Cs₃AuTe [P6₃/mmc], P = 2 GPa / PET-OMat-S (machine-learned potential) / mean atomic volume: 52 A^3/atom
tetragonal dimolybdenum boride / PBEsol / mean atomic volume: 12 A^3/atom; vs lab value: volume 12.15 Å³/atom (diffraction)
titanium nitride fluoride (TiNF) [F-43m] / PET-MAD-S 1.6 (machine-learned potential) / mean atomic volume: 10 A^3/atom
Al3InP4 [P-43m], +1% biaxial strain in the (001) plane / GFN1-xTB (tight binding) / mean atomic volume: 23 A^3/atom
3R-molybdenum ditelluride [R3m] / rVV10 / mean atomic volume: 27 A^3/atom; vs lab value: MoTe2 (P63/mmc): volume 24.96 Å³/atom (diffraction)
orthorhombic barium orthosilicate, at 3 GPa / r2SCAN+D3(BJ) / mean atomic volume: 15 A^3/atom; vs lab value: Ba2SiO4 (Pnma) at ambient pressure: volume 15.84 Å³/atom (diffraction)
platinum disulfide (PtS<sub>2</sub>) [P-3m1], +1% [1-100] uniaxial strain / optB88-vdW / mean atomic volume: 19 A^3/atom; vs lab value: unstrained PtS2 (P-3m1): volume 18.26 Å³/atom (diffraction)
half-Heusler yttrium platinum bismuthide / LDA / mean atomic volume: 24 A^3/atom
Ga2AlAs3 [Cm] / PET-OMat-S (machine-learned potential) / mean atomic volume: 24 A^3/atom
NaZnAs [P4/nmm], +1.5% biaxial strain in the (001) plane / SevenNet-l3i5 (machine-learned potential) / mean atomic volume: 21 A^3/atom
Ga<sub>4</sub>BiAs<sub>2</sub>Sb [Pmm2] / PET-OMat-S (machine-learned potential) / mean atomic volume: 28 A^3/atom
CaC2-type barium carbide / PET-OMAD-S (machine-learned potential) / mean atomic volume: 22 A^3/atom
hcp silver / SevenNet-0 (machine-learned potential) / mean atomic volume: 18 A^3/atom; vs lab value: volume 17.81 Å³/atom (diffraction)
rock salt lanthanum monoxide / SCAN / mean atomic volume: 17 A^3/atom
cubic SRO [Pm-3m] / PBE (remark: not the ground state) / mean atomic volume: 13 A^3/atom; vs lab value: SrRuO3 (Pnma): volume 12.08 Å³/atom (diffraction)
SrLiSn [P6<sub>3</sub>/mmc] / TPSS / mean atomic volume: 29 A^3/atom